DFT (PBEsol) predicts that MnP-type nickel monosilicide has a formation energy of -0.59 eV per atom. Measurements on NiSi (Pnma) find a formation enthalpy of -20.5 kcal/mol (298 K).
MS2 gives hcp scandium (space group P6_3/mmc) a net magnetic moment of 0.59 μB per atom.
HSE06 hybrid DFT predicts that EuZnGeS4 (space group Fddd) has a formation energy of -1.08 eV per atom.
r²SCAN0 predicts that ZrTe3O8 (space group Ia-3) has a calculated band gap of 6.26 eV.
r²SCAN+D4 predicts that tetragonal zirconium trialuminide has a formation energy of -0.52 eV per atom. In the lab, ZrAl3 (I4/mmm) shows a formation enthalpy of -196 kJ/mol, or -0.5079 eV/atom (Knudsen effusion).
r²SCAN+U+rVV10 predicts that CdI2-type cobalt bromide has a formation energy of -0.68 eV per atom. In experiments on it, the formation enthalpy is -55 kcal/mol, or -0.795 eV/atom (CdI2 type).
revPBE+D3 gives chalcopyrite ZnGeP2 (space group I-42d) (remark: without LO-TO splitting) a highest zone-center phonon frequency of 405 cm⁻¹. Measurements on ZnGeP2 (I-42d) find a highest zone-centre phonon of 399 cm⁻¹ (optical phonon spectroscopy).
r²SCAN+rVV10 gives tremolite (Ca2Mg5Si8O22(OH)2) a formation energy of -3.04 eV per atom. In experiments on it, the formation enthalpy is -2951.5 kcal/mol, or -3.1217 eV/atom (tremolite).
RPA predicts that monoclinic CuF2 (space group P21/c) (on the r2SCAN structure) has a formation energy of -1.75 eV per atom. In experiments on it, the formation enthalpy is -545.5 kJ/mol (single crystal, 298.15 K).
r²SCAN+rVV10 gives the barium manganese antimonide BaMn2Sb2 (space group I4/mmm) a calculated band gap of 0.46 eV. Experiment gives it a band gap of 0.41 eV (tetragonal ThCr2Si2-type, four-probe electrical resistivity).
r²SCANh gives rock-salt lead telluride (space group Fm-3m) (at the r2SCAN+rVV10 geometry) a calculated least direct gap of 1.38 eV. Experiment gives it a smallest direct gap of 0.32 eV (rocksalt, 300 K, direct).
BEEF-vdW gives orthorhombic cobalt monophosphide a spin moment of Co of 0.00 μB.
rVV10 gives AsSeI (space group P2_1/c) a calculated least direct gap of 1.18 eV.
BEEF-vdW gives LuAu2 (space group I4/mmm) a formation energy of -0.81 eV per atom.
LAK gives cesium antimony bromide (space group P-3m1) a lattice constant a of 7.940 Å and a lattice constant c of 9.849 Å. In the lab, Cs3Sb2Br9 (P-3m1) shows a = 7.93, c = 9.716 Å.
PBE+U predicts that HgCr2Se4 (space group Fd-3m) has a net magnetic moment of 0.86 μB per atom. As measured, HgCr2Se4 (Fd-3m) has a saturation moment per atom of 0.806 μB (spinel).
DFT (PBE) predicts that spinel cadmium chromite (remark: in its own antiferromagnetic order) has a net magnetic moment of 0.00 μB per atom.
HSE06 hybrid DFT predicts that zinc arsenide (space group P4_2/nmc) has a lattice constant a of 8.391 Å and a lattice constant c of 11.805 Å. Experiment gives it a = 8.316, c = 11.76 Å (Zn3P2 type).
r2SCAN meta-GGA predicts that half-Heusler titanium nickel tin (space group F-43m) has a volume of 17.2 Å³ per atom. Experiment gives TiNiSn (F-43m) a volume of 17.44 Å³/atom (diffraction).
MS2, Reuss's bound, as under hydrostatic pressure gives reedmergnerite (NaSi3BO8) a bulk modulus of 69 GPa. Experimentally, it has a bulk modulus of 69.8 GPa (triclinic feldspar, B ordered in T1o, single crystal, 300 K, high-pressure single-crystal X-ray diffraction).
r2SCAN meta-GGA gives L21 Pd2TiIn a cohesive energy of 4.43 eV per atom.
r²SCAN+rVV10 predicts that the cesium gadolinium zinc telluride CsGdZnTe3 (space group Cmcm) has a cohesive energy of 3.67 eV per atom.
HSE06 hybrid DFT predicts that Ag2In2GeSe6 (space group Cc) (at the r2SCAN+rVV10 geometry) has a calculated band gap of 1.35 eV. Experiment gives Ag2In2GeSe6 (Cc) an optical gap of 1.59 eV (single crystal, 200 K).
DFT (PBE) predicts that C40 tantalum disilicide has a formation energy of -0.48 eV per atom. Experimentally, it has a formation enthalpy of -116 kJ/mol, or -0.402 eV/atom (298 K).